Hf2N2S [P6_3/mmc, No. 194]
functional: PET-OMAD-S (machine-learned potential)
volume per atom: 13.9 A^3/atom

MnFeCo3Ni3 [P4mm, No. 99], uniaxial strain ε = +2% along [110]
functional: GGA-PBE
net magnetic moment μ: 1.41 Bohr magnetons per atom

W2Ir3Co3 [Amm2]
functional: WC
electronic DOS in a window of about ±0.2 eV centered on the Fermi energy: 0.732 states/eV per atom
spin polarization around the Fermi energy: 2.19 %
maximum local spin moment: 0.402 μB

Sn2GeSiSe8 [Cmm2, No. 35]
functional: LDA
electronic DOS in a window of about ±0.4 eV centered on the Fermi energy: 0.432 states/eV per atom

Na6CdBr8 [Fm-3m, No. 225]
functional: PET-OMAD-S (machine-learned potential)
minimum optical phonon frequency ω_min at the Γ point (imaginary modes negative): 49.04 cm⁻¹

BaH2GeO4 [I-42d], at 6 GPa
functional: r²SCAN
remark: doubtful
hole conductivity effective mass (directional harmonic mean): 4.727 m0

Ga2AlSb3 [Imm2, No. 44], uniaxial strain ε = -1% along [100]
functional: GGA-PBEsol
lattice parameter along the a axis: 4.299 Å
b lattice parameter: 13.01 Å
c-axis length: 6.150 Å
density ρ: 5.133 g/cm3
mean distance to the closest neighbouring atom: 2.646 Å
smallest first-neighbour distance of aluminum: 2.657 Å

RbV4O10 [C2/m, No. 12]
functional: PBE+U
calculated E_CBM − E_VBM over the mesh k-points only (may exceed the true E_g, taken as 0 if below 0.1 eV): 0.00 eV

KP2 [Fd-3m, No. 227]
functional: GGA-PBEsol
remark: doubtful
electronic DOS in a window of about ±0.2 eV centered on the Fermi energy: 0.824 states/eV per atom

AlBNAs [R3m], at 2 GPa
functional: LAK
electronic DOS in a window of about ±0.2 eV centered on the Fermi energy: 0.142 states/eV per atom

PtRuNi2Si4 [Pm, No. 6], +1.6% biaxial strain parallel to (001)
functional: LDA
volume per atom: 13.0 A^3/atom

hexagonal CrSi2
functional: PW91
VRH shear modulus G: 148.8 GPa
E_Hill: 351.8 GPa
stiffness matrix element C11: 380.9 GPa
stiffness matrix element C12: 62.84 GPa
stiffness matrix element C13: 96.48 GPa
lab value: shear modulus = 153.3 GPa (single crystal), Young's modulus = 347 GPa, C11 = 372.2 GPa (single crystal), C12 = 45.3 GPa (single crystal), C13 = 82.6 GPa (single crystal)